DFT results

With r2SCAN, we obtain for As4Se5 in P21 a V/N of 31.2 Å3/atom.
Calculations on Li4MgPd6Ag4Si16 in F-43m with r2SCAN yield a shear modulus μ of 57 GPa and an elastic modulus (E) of 135 GPa.
Calculations on Pb2IClF2 in P4/nmm with HSE06 yield a computed VBM–CBM gap of 3.01 eV.
With r2SCAN, we obtain for strontium tetraborate in Pmn21 a shear modulus μ of 131 GPa and an elastic modulus (E) of 310 GPa.
Calculations on intermetallic Ta4Nb3 in R-3m with r2SCAN+D4 yield a bulk elastic modulus of 193 GPa.
With r2SCAN, we obtain for praseodymium uranium oxide (PrU2O6) in P-3m1 a bulk elastic modulus of 190 GPa.
With r2SCAN+DMFT at 600 K with J = 1.2 eV and a fixed double counting, paramagnetic, from the conductivity under 0.5 eV, we obtain for L10 MnGa in P4/mmm (j: 1.2, double counting: fixed, kelvin: 600, wavelength: 300) a ħω_p (DMFT, σ(ω) integrated from 0 to 0.5 eV) of 3.78 eV.
Calculations on the (10-11) surface plane of titanium tin oxide (Ti5Sn3O) in P63/mcm with r2SCAN yield a surface energy of 1.43 J m-2.
Calculations on magnesium cadmium zinc telluride (MgCdZn2Te4) in I-42m with TASK yield a computed E_g,dir^TASK − E_g,fund^TASK of 0.00 eV.
Calculations on 1T-tin(IV) selenide with Boltzmann equation in r2SCAN+rVV10 yield a relative coherence contribution to the lattice thermal conductivity at 300 K (BTE, r2SCAN) of 1.07 %, a ratio of maximum to minimum directional lattice thermal conductivity at 300 K from the Boltzmann transport equation with the r2SCAN functional of 6.47, a smallest principal value of the lattice thermal conductivity tensor at 300 K from r²SCAN with van der Waals interactions of 1.497 W/mK, an average frequency-normalised phonon broadening at 300 K from r2SCAN including dispersion interactions of 1.5 % and an isotropic average of the lattice thermal conductivity tensor at 300 K (Boltzmann transport, r2SCAN meta-GGA) of 6.95 W/mK. Experimentally, SnSe2 (P-3m1) has a thermal conductivity of 6.9 W/(m K) (single crystal, in the basal plane, 300 K, laser flash).
With r2SCAN, we obtain for FePSe in P21/c a formation energy per atom of -0.27 eV atom⁻¹.
With r2SCAN with independent particles and r2SCANh's gap, where absorption reaches 1 per μm, we obtain for tungstic oxide in P21/c (gap: own, wavelength: 589, thickness: 500) (remark: 0.56 eV above the gap) an optical absorption edge taken at α = 1 μm⁻¹ of 3.63 eV.
Calculations on Li2CdSnS4 in Pmn21 with r2SCAN yield a largest squared coupling factor of the longitudinal thickness mode of 2.4 %, a d_33,max of 7.8 pC/N, a piezoelectric coefficient e_33 along the direction of its maximum of 0.35 C/m², a max. clamped-film piezoelectric constant e31,f of 0.34 C/m², a maximum longitudinal piezoelectric voltage coefficient of 106.0 mV m/N and a maximum energy harvesting figure of merit e31,f²/ε of 1.6 GPa.
Calculations on hafnium vanadium phosphide (HfVP) in P-62m with r2SCAN yield a maximum atomic magnetic moment μ_max of 1.21 μ_B, a saturation magnetic polarisation J_s of 0.34 T, a Fermi-level spin polarization magnitude of 43 % and an energy gain of the FM state over the most stable alternative spin configuration of 36 meV per magnetic atom.
Calculations on magnesium cadmium oxide (MgCd7O8) in P3m1 (temperature: 300) with Boltzmann equation in PET-MAD, on a structure that the potential relaxed and DFT didn't yield a 4ph share of the total scattering rate of heat-carrying phonons at 300 K (phonon BTE with an ML potential) of 15.0 %, a MLIP-BTE mean free path Λ_50 at 50% thermal conductivity accumulation at 300 K of 21.1 nm, a lattice contribution to the a-axis thermal conductivity at 300 K (MLFF + BTE) of 4.47 W/mK, a lattice contribution to the thermal conductivity along b at 300 K (Boltzmann transport, ML interatomic potential) of 4.47 W/mK and a c-axis κ_lat at 300 K from Boltzmann transport with a machine-learned force field of 7.62 W/mK.
Calculations on magnesium niobium oxide (Mg3Nb2O8) in C2/m with r2SCAN+rVV10 yield a formation energy per atom of -2.84 eV atom⁻¹.